First-principles data

At the r2SCAN meta-GGA level, CsBO(OH)$_2$ (Cmm2, #35) shows a volume of 14 Å³/atom.

At the r2SCAN meta-GGA level, KHgSb (P4/nmm, #129) shows a volume of 33 Å³/atom.

According to HSE06+D3, In(NH$_3$)(NH$_2$)F$_2$ (Cm, #8) has a volume of 9 Å³/atom.

According to r2SCAN meta-GGA, Y$_5$In$_3$ (I4/mcm, #140) has a volume of 29 Å³/atom.

According to r2SCAN meta-GGA, AgScS$_2$ (P3$_1$21, #152) (no spin) has a volume of 20 Å³/atom.

At the DFT (PBEsol) level, Pd$_3$Pt$_5$P (Cmcm, #63) shows a volume of 15 Å³/atom.

At the r2SCAN+rVV10 level, LiSiBO$_4$ (I$\bar{4}$, #82) shows a volume of 9 Å³/atom. Measurements on it find a volume of 9.29 Å³/atom (diffraction).

According to r2SCAN meta-GGA, α-Pt$_2$Si has a volume of 15 Å³/atom. When it is measured, the volume is 15.49 Å³/atom (diffraction).

At the DFT (PBEsol) level, Ra$_2$AuPb (Fm$\bar{3}$m, #225) shows a volume of 37 Å³/atom.

According to r2SCAN+U, Fe$_2$OF$_3$ (Amm2, #38) has a volume of 12 Å³/atom.

At the r2SCAN+rVV10 level, TlAuCl$_4$ (P4/mcc, #124) shows a volume of 28 Å³/atom. Experimentally, TlAuCl4 (C2/c) has a volume of 28.26 Å³/atom (diffraction).

At the r2SCAN meta-GGA level, Zr$_4$RhP (P4/mcc, #124) shows a volume of 19 Å³/atom.

At the r2SCAN+D4 level, Li$_2$ZrCl$_6$ (R$\bar{3}$, #148) shows a volume of 23 Å³/atom.

At the r2SCAN meta-GGA level, BaZn$_2$Bi$_2$ (I4/mmm, #139) shows a volume of 29 Å³/atom.

At the r2SCAN meta-GGA level, perovskite CaCoH$_3$ shows a volume of 9 Å³/atom.

According to HSE06 hybrid DFT, Na$_3$TaO$_4$ (C2/m, #12) has a volume of 12 Å³/atom.